First-principles data

wolframite-type ScTaO₄, -1% strain applied along the [010] axis / HSE06 hybrid DFT / volume: 11.6 A^3/atom
Tl2Ga2Se3Te (R3m) / rVV10 / volume: 30.5 A^3/atom
fluorite-type CoSi₂ (Fm-3m) / GFN1-xTB (tight binding) / volume: 13.7 A^3/atom [experiment: volume = 12.87 Å³/atom (diffraction)]
Al₅PSb₄ (R3m) / PET-OMat-S (machine-learned potential) / volume: 28.2 A^3/atom
VPd₇ (I4/mmm), -1% strain applied along the [110] axis / PET-OMAD-S (machine-learned potential) / volume: 14.2 A^3/atom
F (R-3m) / PBEsol+D3 / volume: 15.0 A^3/atom
In₂Ga₂S₃Se (R3m), +2% biaxial strain parallel to (0001) / r2SCAN+D3(BJ) / volume: 25.4 A^3/atom
NaCaAsO₄ (I-4) / PET-OMat-S+D3(BJ) (machine-learned potential) / volume: 17.6 A^3/atom [experiment: NaCaAsO4 (Pnma): volume = 14.32 Å³/atom (173 K, diffraction)]
NaCuSe (P-6m2) / r2SCAN meta-GGA / volume: 20.4 A^3/atom [experiment: NaCuSe (P4/nmm): volume = 19.11 Å³/atom (diffraction)]
Al₄AsSb₃ (P-4m2), -2% strain applied along the [100] axis / TPSS / volume: 27.8 A^3/atom
AuScS₂ (R-3m) / DFT-LDA / volume: 21.3 A^3/atom
SnSiO4 (P63) / r2SCAN+D3(BJ) / volume: 18.8 A^3/atom
InTaO₄ (Cmmm), +1% strain applied along the [100] axis / DFT (PBEsol) / volume: 12.5 A^3/atom [experiment: unstrained InTaO4 (P2/c): volume = 11.98 Å³/atom (diffraction)]
Rb₂CsKAg₄Te₄ (C2/m) / HSE06 hybrid DFT / volume: 35.5 A^3/atom
Sn₃O₄ (P2₁/c) / r2SCAN+rVV10 / volume: 16.1 A^3/atom
Zn₂C (P6₃/mmc) / DFT (PBEsol) / volume: 13.7 A^3/atom
BaCaAg2Sn2 (Imm2), -0.75% biaxial strain in the (100) plane / MACE-MPA-0 (machine-learned potential) / volume: 27.9 A^3/atom
AgAlTe2 (I-42d) / r2SCAN meta-GGA / volume: 30.7 A^3/atom [experiment: volume = 29.31 Å³/atom (diffraction)]
V6CoSe2 (P-62m) / MACE-MPA-0 (machine-learned potential) / volume: 13.2 A^3/atom
HfTiMnIr (P4mm) / MS-PBEl / volume: 15.0 A^3/atom
CuGaC₄N₄ (P-43m) / DFT-LDA / volume: 18.7 A^3/atom
HfPdCu₄ (F-43m) / r2SCAN+SOC / volume: 13.3 A^3/atom
CH2ClF (P21), at 1 GPa / HSE06+D3 / volume: 12.5 A^3/atom [experiment: CH2ClF (P21) at ambient pressure: volume = 13.39 Å³/atom (30 K, diffraction)]
MgCN2 (Pnma), at 3 GPa / rMS-RPBEl / volume: 10.6 A^3/atom
MgCuF₄ (P2₁/c) / DFT (PBEsol) / volume: 11.2 A^3/atom
Hf₂ZrGeO₈ (I-4) / PET-OMAD-S (machine-learned potential) / volume: 10.7 A^3/atom
CaAlGaPo4 (I222) / PET-MAD-S 1.6+D3(BJ) (machine-learned potential) / volume: 33.1 A^3/atom
LiAu2Si (Fm-3m) / r2SCAN meta-GGA / volume: 15.1 A^3/atom
ZnSiAsP (I2₁2₁2₁) / MS-B86bl / volume: 20.4 A^3/atom
KNa₂Au₃SbP (R3m) / HSE06 hybrid DFT / volume: 25.4 A^3/atom
TiCr₅ (C2/m), -0.8% biaxial strain parallel to (010) / r2SCAN meta-GGA / volume: 11.9 A^3/atom
CdHgZn₆Te₈ (P3m1) / Stillinger-Weber (force field) / volume: 29.7 A^3/atom